Calculated properties

## SrZrAs2O8 in C2/m
DFT-r2SCAN results
lattice constant a: 8.452 Å
lattice constant b: 5.604 Å
lattice constant c: 7.600 Å
density: 4.216 g/cm³
mean distance to the nearest neighbour: 1.782 Å
β of the conventional cell: 92.16 °

## ordered Si₀.₁₂₅Ge₀.₈₇₅ in P4̄m2
DFT-HSE06 results
lattice constant a: 4.000 Å
lattice constant c: 11.27 Å
density: 4.939 g/cm³
mean distance to the nearest neighbour: 2.441 Å
shortest distance from Si to its first shell of neighbours: 2.420 Å
longest distance from Si to its first shell of neighbours: 2.420 Å

## Sr₂AsCl in R3̄m
DFT-r2SCAN results
lattice constant a: 4.513 Å
lattice constant c: 21.29 Å
density: 3.789 g/cm³
mean distance to the nearest neighbour: 3.104 Å
shortest distance from Sr to its first shell of neighbours: 3.051 Å
longest distance from Sr to its first shell of neighbours: 3.261 Å

## MnPt4 in I4/m
DFT-r2SCAN results
lattice constant a: 6.202 Å
lattice constant c: 3.950 Å
density: 18.26 g/cm³
mean distance to the nearest neighbour: 2.751 Å
mean distance from Mn to its 12 nearest neighbours: 2.778 Å

## YSi2 in P6/mmm
DFT-r2SCAN results
lattice constant a: 4.081 Å
lattice constant c: 3.981 Å
density: 4.195 g/cm³
mean distance to the nearest neighbour: 2.599 Å
shortest distance from Si to its first shell of neighbours: 2.356 Å
longest distance from Si to its first shell of neighbours: 2.356 Å
lab value: a = 3.83, c = 4.14 Å (diffraction), density 4.265 g/cm³ (hexagonal, X-ray)

## HfSnPt₂Se₈ (hafnium tin platinum selenide) in P2/m
r²SCAN+D3(BJ) results
lattice constant a: 6.386 Å
lattice constant b: 3.759 Å
lattice constant c: 11.84 Å
density: 7.708 g/cm³
mean distance to the nearest neighbour: 2.556 Å
β of the conventional cell: 90.06 °

## ordered CdS₀.₈Se₀.₂ in Cm
DFT-HSE06 results
lattice constant a: 13.92 Å
lattice constant b: 4.198 Å
lattice constant c: 10.28 Å
density: 4.885 g/cm³
mean distance to the nearest neighbour: 2.558 Å
β of the conventional cell: 119.5 °

## Bi2Te3-type In2Te3 in R-3m, +2.4% uniaxial strain along [0001]
r²SCAN+D3(BJ) results
lattice constant a: 4.250 Å
lattice constant c: 30.12 Å
density: 6.478 g/cm³
mean distance to the nearest neighbour: 2.929 Å
shortest distance from In to its first shell of neighbours: 2.873 Å
longest distance from In to its first shell of neighbours: 3.151 Å
lab value: In2Te3 (tetradymite type, R-3m): a = 4.27, c = 29.65 Å (high-pressure phase); unstrained In2Te3 (F-43m): density 5.8 g/cm³

## ordered Mg₀.₄Cd₀.₆S in R3̄m, biaxially strained by +1% in the (101̄0) plane
DFT-r2SCAN results
lattice constant a: 3.779 Å
lattice constant c: 46.94 Å
density: 4.647 g/cm³
mean distance to the nearest neighbour: 2.659 Å
shortest distance from Mg to its first shell of neighbours: 2.624 Å
longest distance from Mg to its first shell of neighbours: 2.652 Å

## ordered InAs₀.₈Sb₀.₂ in I4̄m2
DFT-r2SCAN results
lattice constant a: 4.390 Å
lattice constant c: 30.92 Å
density: 5.549 g/cm³
mean distance to the nearest neighbour: 2.672 Å

## InGa₂AlP₄ (indium gallium aluminum phosphide) in P4̄m2, biaxially strained by +1% in the (001) plane
DFT-r2SCAN results
lattice constant a: 3.970 Å
lattice constant c: 11.07 Å
density: 3.855 g/cm³
mean distance to the nearest neighbour: 2.401 Å
shortest distance from P to its first shell of neighbours: 2.382 Å
longest distance from P to its first shell of neighbours: 2.525 Å

## YSc₂GaN₄ (yttrium scandium gallium nitride) in Cmmm, biaxially strained by -2.4% in the (001) plane
DFT-r2SCAN results
lattice constant a: 6.186 Å
lattice constant b: 9.056 Å
lattice constant c: 3.252 Å
density: 5.552 g/cm³
mean distance to the nearest neighbour: 2.219 Å
shortest distance from Ga to its first shell of neighbours: 2.172 Å

## MoF3 in R-3c
DFT-HSE06 results
remark: not the ground state
lattice constant a: 5.371 Å
lattice constant c: 14.26 Å
density: 4.277 g/cm³
mean distance to the nearest neighbour: 2.052 Å
lab value: a = 5.208, c = 14.407 Å (diffraction), density 4.64 g/cm³ (VF3 type, rhombohedral, powder, directly observed density, not X-ray)

## Cd₄ZnSeTe₄ in I4̄m2
DFT-HSE06 results
lattice constant a: 4.517 Å
lattice constant c: 32.05 Å
density: 5.607 g/cm³
mean distance to the nearest neighbour: 2.744 Å

## GaAl3N3P in Amm2, at 5 GPa
DFT-r2SCAN results
lattice constant a: 3.264 Å
lattice constant b: 6.638 Å
lattice constant c: 9.127 Å
density: 3.757 g/cm³
mean distance to the nearest neighbour: 1.964 Å
shortest distance from N to its first shell of neighbours: 1.918 Å

## Cs₂ZnF₅ (cesium zinc fluoride) in P4/mmm, biaxially strained by +2% in the (001) plane
DFT-r2SCAN results
lattice constant a: 6.555 Å
lattice constant c: 4.079 Å
density: 4.038 g/cm³
mean distance to the nearest neighbour: 2.223 Å
shortest distance from Cs to its first shell of neighbours: 3.115 Å
longest distance from Cs to its first shell of neighbours: 3.278 Å